Calculations on Mn2Co2Pd2GaAl (P-4m2) with AM05 yield a net magnetic moment of 1.24 μB/atom.
Calculations on FeNiCo16 (C2/m, monoclinic) with HISS yield a net magnetic moment of 1.90 μB/atom.
Calculations on CsRb2IrO4 (I-4m2, tetragonal) with vdW-DF2 yield a net magnetic moment of 0.25 μB/atom.
With DFT (LDA), we obtain for Fe2Pt5Ni2Si (P4/mmm, tetragonal) a net magnetic moment of 0.80 μB/atom.
With DFT (r2SCAN), we obtain for MoRuIrO6 (P3m1) (-1.2% biaxial strain in the (0001) plane) a net magnetic moment of 0.22 μB/atom.
With DFT (LDA), we obtain for Nb2RuIrO8 (Imm2, orthorhombic) (+1.5% biaxial strain in the (001) plane) a net magnetic moment of 0.05 μB/atom.
With hybrid DFT (HSE06), we obtain for CoRh6Ag (P4/mmm, tetragonal) (remark: not the ground state) a net magnetic moment of 0.00 μB/atom.
Calculations on CoPt2Cu5 (I4/mmm, tetragonal) (on the lattice of CoPt2Ni5) with DFT (r2SCAN) (remark: doubtful) yield a net magnetic moment of 0.26 μB/atom.
Calculations on ZrVS3Se (Pm, monoclinic) with DFT (LDA) yield a net magnetic moment of 0.17 μB/atom.
Calculations on C2H8MnN2O4Te2 (P2_1/c, monoclinic) (at 8 GPa) with revM11 yield a net magnetic moment of 0.26 μB/atom.
Calculations on Fe5Sn (P-3m1) (-1.5% biaxial strain in the (0001) plane) with v2-sregTM yield a net magnetic moment of 1.90 μB/atom.
Calculations on Mn2Co3Au3 (Pmmm, orthorhombic) (on the lattice of Mn2Pd3Au3) with SOGGA11 yield a net magnetic moment of 1.63 μB/atom.
With WC, we obtain for Ni3Cd (I4/mmm, tetragonal) (spins ferromagnetic) a net magnetic moment of 0.21 μB/atom.
Calculations on TaTiMn4B2 (Amm2, orthorhombic) (+2.4% uniaxial strain along [100]) with DFT-PBEsol yield a net magnetic moment of 0.15 μB/atom.
With MVS, we obtain for NiPd2Fe (P4/mmm, tetragonal) (+2% biaxial strain in the (001) plane, other dimensions held) a net magnetic moment of 1.19 μB/atom.
With DFT (r2SCAN), we obtain for VIrCoSn (F-43m, cubic) (on the lattice of MnIrCoSn) a net magnetic moment of 0.75 μB/atom.
Calculations on CrZnO2 (R-3m, rhombohedral) with DFT (LDA) yield a net magnetic moment of 0.65 μB/atom.
With v2-sregTM, we obtain for Ti5Co4Pt (P4/mmm) (remark: doubtful) a net magnetic moment of 0.34 μB/atom.
With DFT-PBEsol, we obtain for MgMnIr2 (R-3m, rhombohedral) a net magnetic moment of 0.00 μB/atom.
Calculations on Mn2CoGe (P4/mmm, tetragonal) (+1.5% biaxial strain in the (001) plane) with DFT-PBEsol yield a net magnetic moment of 1.32 μB/atom. In experiments on unstrained Mn2CoGe (F-43m), the saturation moment per atom is 0.7475 μB (polycrystal, 5 K, SQUID).
With DFT (r2SCAN), we obtain for MnCo4Pt (P2/m, monoclinic) (+1.5% uniaxial strain along [100]) a net magnetic moment of 1.87 μB/atom.
Calculations on SrRhAg2F8 (I-4m2, tetragonal) (at 8 GPa) with DFT-PBEsol yield a net magnetic moment of 0.08 μB/atom.
With DFT-PBEsol, we obtain for CoPtV2Si4 (Pm, monoclinic) a net magnetic moment of 0.03 μB/atom.
Calculations on FePSe (Immm, orthorhombic) (on the lattice of TiPSe) with hybrid DFT (HSE06) yield a net magnetic moment of 1.00 μB/atom.